* MnZr3Ba4O12 [P4/mmm, no. 123]: r²SCAN largest local spin magnetic moment μ_spin 3.230 Bohr magnetons
* Cr2O3 [R-3c, no. 167]: GGA-PBEsol (remark: doubtful) largest local spin magnetic moment μ_spin 2.160 Bohr magnetons; vs expt.: ordered moment = 2.76 μB (for Cr, extrapolated to 0 K)
* VMnOF5 [P31, no. 144]: r²SCAN largest local spin magnetic moment μ_spin 4.510 Bohr magnetons
* Cd4MnS5 [P3m1, no. 156]: PBE0 largest local spin magnetic moment μ_spin 4.520 Bohr magnetons
* cubic CoLaO3: GGA-PBEsol (remark: doubtful) largest local spin magnetic moment μ_spin 1.387 Bohr magnetons
* MnNi [P4/mmm, no. 123], +0.75% axial strain in the [001] direction: GGA-PBEsol largest local spin magnetic moment μ_spin 2.676 Bohr magnetons, E_strained − E_unstrained 0.322 meV/atom, uniaxial stress σ (positive in tension) 1.484 GPa
* YSc2CrO6 [Cmc21]: PBE+U largest local spin magnetic moment μ_spin 2.910 Bohr magnetons
* MnCoLa2O6 [Fm-3m, no. 225]: AM05 largest local spin magnetic moment μ_spin 2.886 Bohr magnetons
* V3CoSrO8 [R-3m, no. 166]: r²SCAN largest local spin magnetic moment μ_spin 2.630 Bohr magnetons
* V2Nb2Ba5O15 [P-3m1, no. 164]: r²SCAN largest local spin magnetic moment μ_spin 0.000 Bohr magnetons
* SnFeCa2O6 [P4/mmm, no. 123]: GGA-PBEsol largest local spin magnetic moment μ_spin 2.762 Bohr magnetons
* MnCdKF6 [Imma, no. 74]: PBE+U largest local spin magnetic moment μ_spin 3.830 Bohr magnetons
* Mn2SbVO6 [P-1, no. 2]: r²SCAN largest local spin magnetic moment μ_spin 4.510 Bohr magnetons
* AlFeLa2O6 [Fm-3m, no. 225], under 7.5 GPa: r2SCAN+rVV10 largest local spin magnetic moment μ_spin 3.876 Bohr magnetons
* Mn2Sc2Ca4O11 [P4/mmm, no. 123]: HSEsol (remark: not the ground state) largest local spin magnetic moment μ_spin 2.482 Bohr magnetons
* VMgPCl [P4/mmm, no. 123], biaxially strained by -2.25% in the (001) plane: GGA-PBE (remark: doubtful: differences from other cells or methods may come from unequal k-meshes, smearings or other settings) largest local spin magnetic moment μ_spin 2.372 Bohr magnetons
* CrAsS4, freestanding sheet, strained +2.25% along both in-plane axes: SCAN (remark: not the ground state) largest local spin magnetic moment μ_spin 2.934 Bohr magnetons
* Cr2Ba2SiO7 [P21, no. 4]: r²SCAN largest local spin magnetic moment μ_spin 2.940 Bohr magnetons
* ordered Hf0.5Zr0.5MoO4 [Pmmm, no. 47]: GGA-PBEsol (remark: doubtful) largest local spin magnetic moment μ_spin 1.211 Bohr magnetons
* FeBi2ScO6 [R3, no. 146], +0.75% axial strain in the [0001] direction: SCAN (remark: not the ground state) largest local spin magnetic moment μ_spin 4.100 Bohr magnetons
* VZrHf2O8 [Cmmm, no. 65], biaxially strained by -2.4% in the (001) plane: r²SCAN largest local spin magnetic moment μ_spin 0.991 Bohr magnetons, direction-averaged in-plane stress σip (positive for tension) -9.565 GPa
* Mn2BiScO6 [R3, no. 146], +2.4% axial strain in the [0001] direction: LDA largest local spin magnetic moment μ_spin 4.254 Bohr magnetons
* CrCsP2Te7 [C2, no. 5], -1% axial strain in the [100] direction: GGA-PBE largest local spin magnetic moment μ_spin 2.844 Bohr magnetons, E_strained − E_unstrained 0.362 meV/atom, uniaxial stress σ (positive in tension) -0.283 GPa
* Al5Cu2Rh5Ti2 [P4mm, no. 99]: GGA-PBEsol (remark: doubtful) largest local spin magnetic moment μ_spin 0.113 Bohr magnetons
* ordered MnSe0.25Te0.75 [P4mm, no. 99], biaxially strained by -1% in the (001) plane: rev-vdW-DF2 largest local spin magnetic moment μ_spin 3.524 Bohr magnetons, E_strained − E_unstrained 0.893 meV/atom, direction-averaged in-plane stress σip (positive for tension) -0.523 GPa
* TaPb2FeO6 [Fm-3m, no. 225]: GGA-PBEsol largest local spin magnetic moment μ_spin 3.963 Bohr magnetons; vs expt.: TaPb2FeO6 (alloy, R3m): ordered moment = 3.08 μB (for Fe, 10 K, neutron powder diffraction)
* CrSBr [Pmmn], spins alternating (110) planes: LDA largest local spin magnetic moment μ_spin 3.101 Bohr magnetons; vs expt.: CrSBr (orthorhombic FeOCl-type, Pmmn): ordered moment = 3.09 μB (for Cr, 1.8 K, neutron powder diffraction)
* ZnPrSbO [P4/nmm, no. 129]: LDA largest local spin magnetic moment μ_spin 1.905 Bohr magnetons
* CrLiAsI [P3m1, no. 156]: PBEsol+U largest local spin magnetic moment μ_spin 3.710 Bohr magnetons
* AlMo4Se8 [F-43m, no. 216], initial structure: F-43m: GGA-PBEsol largest local spin magnetic moment μ_spin 0.161 Bohr magnetons
* CuPdMnGe [I41/amd, no. 141]: GGA-PBE largest local spin magnetic moment μ_spin 3.090 Bohr magnetons
* FeCu2O2F [P-3m1, no. 164]: PBE+U largest local spin magnetic moment μ_spin 4.200 Bohr magnetons